Simulation summary

PET-OMAD-S (machine-learned potential) gives Zn6PAs3 (R-3m, No. 166) a G_Hill of 19.71 GPa, a Hill Young's modulus E_H of 54.17 GPa, an elastic stiffness c11 of 98.80 GPa, an elastic stiffness c12 of 61.39 GPa, an elastic stiffness c13 of 52.63 GPa and an elastic stiffness c33 of 114.5 GPa. CHGNet 0.3.0 (machine-learned potential) predicts that BaSnO2S (P4/mmm, No. 123) has a G_Hill of 36.83 GPa, a Hill Young's modulus E_H of 98.86 GPa, an elastic stiffness c11 of 215.3 GPa, an elastic stiffness c12 of 101.4 GPa, an elastic stiffness c13 of 54.72 GPa and an elastic stiffness c33 of 132.9 GPa. PW91 predicts that zinc-blende CdTe (F-43m) has a G_Hill of 13.18 GPa, a Hill Young's modulus E_H of 35.76 GPa, an elastic stiffness c44 of 18.54 GPa, a S-wave velocity of the polycrystalline material of 1.549 km/s and a Θ_D (elastic) of 156.8 K. When CdTe (F-43m) is measured, the shear modulus is 13.9 GPa (polycrystal), the Young's modulus is 38.4 GPa, the C44 is 19.9 GPa (cubic, single crystal), the transverse speed of sound is 1.7 km/s (zincblende, 300 K) and the Debye temperature is 164 K (sphalerite, 0 K). PBE+D3(BJ) gives the indium gallium selenide InGaSe2 (P-6m2, No. 187) a G_Hill of 17.55 GPa, a Hill Young's modulus E_H of 43.86 GPa, an elastic stiffness c11 of 76.17 GPa, an elastic stiffness c12 of 23.00 GPa and an elastic stiffness c13 of 11.95 GPa. DFT (PBEsol) gives CuAu-ordered Ga2AsSb (P-4m2, No. 115) (remark: doubtful) a G_Hill of 32.11 GPa, a Hill Young's modulus E_H of 81.59 GPa, an elastic stiffness c11 of 102.0 GPa, an elastic stiffness c12 of 32.83 GPa, an elastic stiffness c13 of 42.28 GPa and an elastic stiffness c33 of 94.18 GPa. MACE-MPA-0 (machine-learned potential) predicts that the gallium tin oxide Ga4SnO8 (C2/m, No. 12) has a G_Hill of 62.21 GPa, a Hill Young's modulus E_H of 162.0 GPa, a Poisson's ratio (Voigt–Reuss–Hill average) of 0.302, a polycrystalline P-wave velocity of 6.272 km/s, a S-wave velocity of the polycrystalline material of 3.339 km/s and a Θ_D (elastic) of 484.7 K. SevenNet-l3i5+D3(BJ) (machine-learned potential) predicts that LuSi2NbO8 (I-4m2, No. 119) has a G_Hill of 92.41 GPa, a Hill Young's modulus E_H of 243.9 GPa, an elastic stiffness c11 of 402.1 GPa, an elastic stiffness c12 of 89.59 GPa, an elastic stiffness c13 of 149.3 GPa and an elastic stiffness c33 of 465.0 GPa. MACE-MPA-0 (machine-learned potential) gives intermetallic NbNiAl2 (I4/mmm, No. 139) (remark: doubtful: it relaxed to a cell whose proportions differ from the given one's by over 8%) a G_Hill of 37.67 GPa, a Hill Young's modulus E_H of 104.1 GPa, a Poisson's ratio (Voigt–Reuss–Hill average) of 0.382, a polycrystalline P-wave velocity of 5.697 km/s, a S-wave velocity of the polycrystalline material of 2.493 km/s and a Θ_D (elastic) of 347.1 K. DFT (PBE) gives alpha-quartz silica (P3_221, No. 154) a G_Hill of 42.45 GPa and a Hill Young's modulus E_H of 95.52 GPa. When SiO2 (P3221) is measured, the shear modulus is 44.1 GPa (single crystal, Hill average of measured single-crystal constants) and the Young's modulus is 76 GPa (quartz, single crystal, whisker, along whisker axis). PET-MAD-S 1.6 (machine-learned potential) predicts that MgSnN2 (P3m1) has a G_Hill of 63.97 GPa, a Hill Young's modulus E_H of 164.0 GPa, an elastic stiffness c11 of 225.8 GPa, an elastic stiffness c12 of 91.24 GPa, an elastic stiffness c13 of 70.64 GPa and an elastic stiffness c33 of 214.1 GPa. EAM (force field) gives Co9Cu5 (P3m1) a G_Hill of 61.73 GPa, a Hill Young's modulus E_H of 163.3 GPa, an elastic stiffness c11 of 243.2 GPa, an elastic stiffness c12 of 131.4 GPa, an elastic stiffness c13 of 86.17 GPa and an elastic stiffness c33 of 289.5 GPa. SevenNet-0 (machine-learned potential) predicts that the barium titanium niobium oxide Ba2TiNbO6 (P-3m1, No. 164) has a G_Hill of 15.15 GPa, a Hill Young's modulus E_H of 42.70 GPa, an elastic stiffness c11 of 121.6 GPa, an elastic stiffness c12 of 54.09 GPa, an elastic stiffness c13 of 41.21 GPa and an elastic stiffness c33 of 203.2 GPa. SevenNet-l3i5 (machine-learned potential) predicts that SnSi3O8 (Imm2, No. 44) has a G_Hill of 139.5 GPa, a Hill Young's modulus E_H of 350.4 GPa, a frequency of the highest optical mode at Γ in the computed cell of 923.4 cm-1 and an energy per atom referenced to the Cmmm atomic arrangement of 8.399 meV atom⁻¹. PET-OMAD-S (machine-learned potential) predicts that cubic SrZrO3 (Pm-3m) has a G_Hill of 89.02 GPa, a Hill Young's modulus E_H of 224.6 GPa, an elastic stiffness c11 of 327.9 GPa, an elastic stiffness c12 of 71.78 GPa, an elastic stiffness c44 of 69.54 GPa and a Poisson's ratio (Voigt–Reuss–Hill average) of 0.262. Measurements on SrZrO3 (Pnma) find a Poisson's ratio of 0.25. Measurements on SrZrO3 (perovskite, Pnma) find a Young's modulus of 170 GPa. Tersoff (force field) gives SiGe (I-4m2, No. 119) a G_Hill of 55.49 GPa, a Hill Young's modulus E_H of 137.1 GPa, an elastic stiffness c11 of 168.8 GPa, an elastic stiffness c12 of 31.77 GPa, an elastic stiffness c13 of 59.20 GPa and an elastic stiffness c33 of 138.4 GPa. MACE-MPA-0 (machine-learned potential) predicts that intermetallic RuAl2 (P4/mmm, No. 123) has a G_Hill of 73.32 GPa, a Hill Young's modulus E_H of 184.5 GPa, an elastic stiffness c11 of 226.6 GPa, an elastic stiffness c12 of 47.15 GPa, an elastic stiffness c13 of 79.09 GPa and an elastic stiffness c33 of 299.3 GPa. DFT (PBEsol) gives NaAu2N (P4/mmm) (remark: doubtful) a G_Hill of 22.10 GPa, a Hill Young's modulus E_H of 59.78 GPa, an elastic stiffness c11 of 220.0 GPa, an elastic stiffness c12 of 93.01 GPa, an elastic stiffness c13 of 9.62 GPa and an elastic stiffness c33 of 72.19 GPa. MACE-MPA-0 (machine-learned potential) gives Sr2TiRuO6 (P4/mbm) a G_Hill of 66.24 GPa, a Hill Young's modulus E_H of 174.6 GPa, a frequency of the highest optical mode at Γ in the computed cell of 763.9 cm-1, an energy per atom referenced to the I4/m atomic arrangement of 5.653 meV atom⁻¹, a Poisson's ratio (Voigt–Reuss–Hill average) of 0.318 and a polycrystalline P-wave velocity of 6.638 km/s. MACE-MPA-0 (machine-learned potential) gives double perovskite Ba2ScSbO6 a G_Hill of 92.31 GPa and a Hill Young's modulus E_H of 226.1 GPa. GFN1-xTB (tight binding) predicts that the lead cadmium selenide Pb5CdSe6 (C2/m, No. 12) has a G_Hill of 28.41 GPa, a Hill Young's modulus E_H of 70.55 GPa, a Poisson's ratio (Voigt–Reuss–Hill average) of 0.242, a polycrystalline P-wave velocity of 3.116 km/s, a S-wave velocity of the polycrystalline material of 1.818 km/s and a Θ_D (elastic) of 202.3 K. PET-OMat-S (machine-learned potential) gives Hf4BNS2 (P-3m1, No. 164) a G_Hill of 105.2 GPa, a Hill Young's modulus E_H of 257.7 GPa, an elastic stiffness c11 of 270.6 GPa, an elastic stiffness c12 of 90.98 GPa, an elastic stiffness c13 of 93.19 GPa and an elastic stiffness c33 of 312.0 GPa. CHGNet 0.3.0 (machine-learned potential) predicts that tungsten (W) has a G_Hill of 53.58 GPa, a Hill Young's modulus E_H of 150.6 GPa, an elastic stiffness c11 of 321.2 GPa, an elastic stiffness c12 of 235.7 GPa, an elastic stiffness c44 of 62.29 GPa and a Poisson's ratio (Voigt–Reuss–Hill average) of 0.405. Experiment gives it a shear modulus of 150 GPa (soft), a Young's modulus of 405 GPa (wire), a C11 of 501 GPa (bcc, single crystal, 298 K), a C12 of 203 GPa (bcc, single crystal), a C44 of 157 GPa (bcc, single crystal) and a Poisson's ratio of 0.28 (wire). PET-OMat-S+D3(BJ) (machine-learned potential) gives Hg2ZnTe3 (I-4m2) a G_Hill of 14.81 GPa, a Hill Young's modulus E_H of 39.76 GPa, an elastic stiffness c11 of 66.47 GPa, an elastic stiffness c12 of 22.53 GPa, an elastic stiffness c13 of 36.70 GPa and an elastic stiffness c33 of 53.14 GPa. PET-MAD-S 1.6+D3(BJ) (machine-learned potential) predicts that cubic magnesium germanide has a G_Hill of 47.95 GPa, a Hill Young's modulus E_H of 112.6 GPa, an elastic stiffness c11 of 123.9 GPa, an elastic stiffness c12 of 24.32 GPa, an elastic stiffness c44 of 46.75 GPa and a Poisson's ratio (Voigt–Reuss–Hill average) of 0.174. Experimentally, it has a shear modulus of 46.9 GPa (single crystal, isotropic average of measured single-crystal elastic constants), a C11 of 117.9 GPa (sound velocities), a C12 of 23 GPa and a C44 of 46.5 GPa. rVV10 gives B2NP (P-6m2) a G_Hill of 39.60 GPa, a Hill Young's modulus E_H of 103.3 GPa, an elastic stiffness c11 of 414.5 GPa, an elastic stiffness c12 of 224.5 GPa, an elastic stiffness c13 of -0.04 GPa and an elastic stiffness c33 of 34.15 GPa. SevenNet-l3i5 (machine-learned potential) predicts that ScInSi2O7 (C2) has a G_Hill of 63.93 GPa, a Hill Young's modulus E_H of 168.3 GPa, a Poisson's ratio (Voigt–Reuss–Hill average) of 0.316, a polycrystalline P-wave velocity of 7.640 km/s, a S-wave velocity of the polycrystalline material of 3.959 km/s and a Θ_D (elastic) of 574.1 K. PET-OMAD-S (machine-learned potential) gives the titanium indium aluminum nitride Ti4InAlN2 (P-6m2, No. 187) a G_Hill of 92.82 GPa, a Hill Young's modulus E_H of 228.6 GPa, an elastic stiffness c11 of 260.1 GPa, an elastic stiffness c12 of 78.09 GPa, an elastic stiffness c13 of 84.68 GPa and an elastic stiffness c33 of 261.5 GPa. MACE-MPA-0 (machine-learned potential) predicts that the vanadium niobium carbide V3NbC4 (P4/mmm, No. 123) has a G_Hill of 186.2 GPa, a Hill Young's modulus E_H of 465.7 GPa, an elastic stiffness c11 of 550.4 GPa, an elastic stiffness c12 of 259.7 GPa, an elastic stiffness c13 of 132.5 GPa and an elastic stiffness c33 of 653.6 GPa. PET-MAD-S 1.6 (machine-learned potential) gives the sodium cadmium phosphide NaCdP (P6_3mc, No. 186) a G_Hill of 16.76 GPa, a Hill Young's modulus E_H of 42.75 GPa, an elastic stiffness c11 of 97.48 GPa, an elastic stiffness c12 of 36.48 GPa, an elastic stiffness c13 of 5.61 GPa and an elastic stiffness c33 of 38.42 GPa. PET-MAD-S 1.6 (machine-learned potential) gives the scandium indium nitride Sc6InN7 (R-3m, No. 166) a G_Hill of 150.2 GPa, a Hill Young's modulus E_H of 359.8 GPa, an elastic stiffness c11 of 414.4 GPa, an elastic stiffness c12 of 95.38 GPa, an elastic stiffness c13 of 87.89 GPa and an elastic stiffness c33 of 415.2 GPa. DFT (PBEsol) gives hexagonal zinc sulphide a G_Hill of 34.01 GPa, a Hill Young's modulus E_H of 89.22 GPa, an elastic stiffness c11 of 126.7 GPa, an elastic stiffness c12 of 60.12 GPa and an elastic stiffness c13 of 46.73 GPa. Measurements on ZnS (P63mc) find a shear modulus of 33.3 GPa (single crystal), a Young's modulus of 87.3 GPa (single crystal), a C11 of 131.2 GPa, a C12 of 60 GPa (wurtzite (2H), single crystal, 298 K) and a C13 of 45 GPa (wurtzite (2H), single crystal, 298 K). DFT (PBEsol) predicts that diamond (carbon) has a G_Hill of 526.0 GPa, a Hill Young's modulus E_H of 1136 GPa, an elastic stiffness c11 of 1069 GPa, an elastic stiffness c12 of 141.5 GPa and an elastic stiffness c44 of 572.2 GPa. Experimentally, C (Fd-3m) has a shear modulus of 535 GPa (diamond, Voigt-Reuss-Hill average), a Young's modulus of 1000 GPa (diamond), a C11 of 1076 GPa (diamond, single crystal, 298 K, adiabatic), a C12 of 125 GPa (diamond, single crystal, 298 K, adiabatic) and a C44 of 566 GPa (diamond, single crystal, 298 K).